TcMo₂ (I4/mmm) by r2SCAN => density ρ 10.53 g/cc, energy relative to the most stable decomposition products 53 meV atom⁻¹, cohesive energy 5.79 eV per atom, density of states at the Fermi energy 0.86 per eV per atom
MoIn₂S₂ (P6₃/mmc) by vdW-DF-cx => density ρ 6.12 g/cc, energy relative to the most stable decomposition products 60 meV atom⁻¹, density of states at the Fermi energy 0.30 per eV per atom
kamiokite (Mo₃Fe₂O₈) by r2SCANh => calculated smallest direct gap 1.14 eV, calculated E_gap with SO coupling 1.13 eV, density ρ 6.11 g/cc, energy relative to the most stable decomposition products -34 meV atom⁻¹; vs experiment: band gap = 1.0 eV (polar hexagonal A2Mo3O8 (kamiokite type), single crystal, optical transmittance), band gap = 1.08 eV (300 K, ellipsometry), density = 5.96 g/cm³ (kamiokite, measured specific gravity)
Na₂N₂O₃ (P1̄), gap: HSE06, wavelength: 589, thickness: 500 by r2SCAN+rVV10 with independent particles and HSE06's gap, at 589 nm => real part of the refractive index at 589 nm (provided the direct gap exceeds the photon energy) 1.73, double refraction at 589 nm (if that is longer than the direct-gap wavelength) 0.614
Dy6MgSc2HfS14 (P2/m), compare: mixture by PBEsol against the same mixture relaxed again => energy above the competing phase assemblage at the GGA-PBEsol level 27 meV atom⁻¹
AgAuSb2Te2 (Cc), temperature: 600, bands: hse06, carriers: holes, doping: 19 by phonons at Γ and the response to a field (r2SCAN+rVV10) => AMSET input static dielectric constant ε_0 33.6, effective polar optical phonon energy 12 meV
Zn₈Mg₁₉N₁₈ (P31m) by r2SCAN => density ρ 3.75 g/cc, energy relative to the most stable decomposition products 30 meV atom⁻¹, cohesive energy 3.57 eV per atom
AlMo(BO3)2 (R-3) by r2SCAN+U, with HSE06's ε∞ => ε(0) 7.7
Al₇ZnSc₃Ge(001) surface (I4/mmm) by r2SCAN => surface energy 0.81 J/m^2
ordered Al₂Se₀.₅S₂.₅ (C2) by HSE06 => calculated E_g 3.10 eV
Co₃FeW₂Ti₂CaNaAs₆ (Pm) by r2SCAN => calculated E_g 0.60 eV
CdZnS2 (I-42d) by r2SCAN+rVV10 => heat of formation -0.88 eV per atom
CrMnKO₄F (Pna2₁) by HSE06 => calculated E_g 1.86 eV
ZnBeS2 (Pna21), (010) surface by r2SCAN => surface energy 0.55 J/m^2
CrThAsO6 (P-31c) by r2SCAN+U => maximum on-site magnetic moment 2.41 Bohr magnetons, magnetization 0.00 T, energy by which FM order is favored over the best competing order -5 meV per magnetic atom
Pt5Al2O4 (R3m) by r2SCAN => volume 11.9 Å3/atom
TiTe (P4/nmm) by r2SCAN+D4 => net magnetic moment μ 0.00 μ_B/atom
SrRhSi3 (I4mm) by r2SCAN => volume 18.1 Å3/atom
Zn₃Ag (P6₃/mmc) by r2SCAN => calculated E_g 0.00 eV; vs experiment: Ag0.25Zn0.75 (alloy, P63/mmc): band gap = 0 eV (a metal, no gap)
PtVB5P6O26 (P2), (001) surface by r2SCAN (remark: may be polar) => surface energy 1.19 J/m^2
Bi2GeS4 (R-3m), (0001) surface by r2SCAN+rVV10 => valence band maximum below the vacuum level 6.25 eV
TiMg₆O₈ (Fm3̄m) by HSE06 => net magnetic moment μ 0.00 μ_B/atom
AgTe3 (Im-3m), wavelength: 633, thickness: 10 by r2SCAN+rVV10 => ΔR between polarizations at 633 nm 0 points
VGaO₄ (P2/c) by HSEsol => volume 15.6 Å3/atom